Computed values

Crystal  Space group  System  observed  Functional  Remark  Result
trigonal GePb2C2Sn  #156  -  -  LDA  -  density 8.425 g/cm³; mean distance to the nearest neighbour 2.298 Å; lattice constant a 3.522 Å; lattice constant c 11.55 Å; mean distance from the Pb site to its first shell of neighbours 2.250 Å
4H-SnS2  P63mc  -  band gap = 2.22 eV (4-layer polytype, optical absorption)  HSE06@PBE  -  calculated band gap 1.88 eV
CdSnO3  C2/m  -  -  AM05  doubtful: it includes the strain energy of another functional's geometry  energy of formation -1.32 eV/atom
orthorhombic NiPt2Co  #65  -  -  PET-OMat-S (machine-learned potential)  -  energy of formation -0.09 eV/atom
Al2AsSb  R3m  -  -  PBE  -  hole mass (harmonic mean over directions) 0.182 m_e; shear modulus (Hill average) 33.11 GPa; Young's modulus (Hill average) 82.89 GPa; elastic constant C11 104.4 GPa; elastic constant C12 32.96 GPa
trigonal GaInSb2  #156  -  -  revPBE  without LO-TO splitting  top optical phonon 196 cm-1
half-Heusler NiHfSi  -  at a pressure of 16 GPa  -  PBE  -  lattice constant a 5.626 Å; density 9.896 g/cm³; mean distance to the nearest neighbour 2.436 Å
monoclinic Pb8S3Se5  #6  ε_biax = -0.8% in the (001) plane  -  mBJ  doubtful  hole mass (harmonic mean over directions) 0.172 m_e
monoclinic In2GeSiO7  #8  -  -  WC  doubtful  hole mass (harmonic mean over directions) 1.663 m_e
trigonal Zn2SSe  #156  -1.5% [11-20] uniaxial strain  -  PET-OMat-S (machine-learned potential)  -  volume 21.8 Å³/atom
monoclinic Ga6HfNb  #12  -  -  PBEsol  -  mean distance from the Hf site to its 12 nearest neighbours 2.860 Å
cubic Bi3Y4Sb  #221  +1.5% shear deformation between [110] and [001]  -  PBE  -  mean distance to the nearest neighbour 3.147 Å; shortest distance from Bi to its first shell of neighbours 3.147 Å; longest distance from Bi to its first shell of neighbours 3.148 Å
rhombohedral Rh3MoZr2  #166  -  -  PET-OMat-S (machine-learned potential)  -  elastic constant C44 47.83 GPa; Poisson's ratio (Hill average) 0.340; longitudinal speed of sound in a polycrystal 5.442 km/s; transverse speed of sound in a polycrystal 2.683 km/s; elastic Debye temperature 348.6 K
nickelous oxide  -  2D sheet, -2.4% in-plane uniaxial strain perpendicular to the shortest lattice vector  -  PBEsol  -  work function 4.94 eV
fcc gold  -  -  volume = 16.96 Å³/atom (diffraction)  MACE-MPA-0 (machine-learned potential)  -  volume 18.1 Å³/atom
orthorhombic NiFeMnO4  #74  -0.8% [100] uniaxial strain  -  PBEsol  -  net moment 0.14 μB/atom
monoclinic Ni2PdPtSi4  #6  ε_biax = -1.2% in the (010) plane  -  RPBE  -  density of states within about 0.2 eV of the Fermi level 0.336 states/eV per atom; energy relative to the unstrained cell 2.124 meV/atom; mean in-plane stress, positive in tension -1.784 GPa
tetragonal InBN2  #115  +1% [110] uniaxial strain  -  LDA  -  energy relative to the unstrained cell 0.677 meV/atom; uniaxial stress, positive in tension 2.229 GPa
rhombohedral FeBi2ScO6  #146  ε_biax = -0.5% in the (0001) plane  -  PBE+U  -  largest spin moment on one atom 4.233 μB
rhombohedral tristrontium tungstate  #148  -  -  r2SCAN  -  calculated band gap 3.65 eV
tetragonal Ti2Sr2As2OF2  #139  -  -  PBEsol  -  volume 17.2 Å³/atom
trigonal Bi2SbS3  #164  -  -  PET-OMat-S (machine-learned potential)  -  elastic constant C11 102.1 GPa; elastic constant C12 84.79 GPa; elastic constant C13 46.85 GPa; elastic constant C33 54.35 GPa; elastic constant C44 24.43 GPa
monoclinic Zn2SeTe  #3  ε_biax = -1.2% in the (100) plane  -  PBEsol  -  energy relative to the unstrained cell 2.328 meV/atom; mean in-plane stress, positive in tension -1.399 GPa
tetragonal titanium(IV) oxide  #136  using the SnO2 cell parameters  unstrained TiO2 (anatase, I41/amd): smallest direct gap = 3.5 eV  GW (G₀W₀@PBE)  -  calculated smallest direct gap 2.611 eV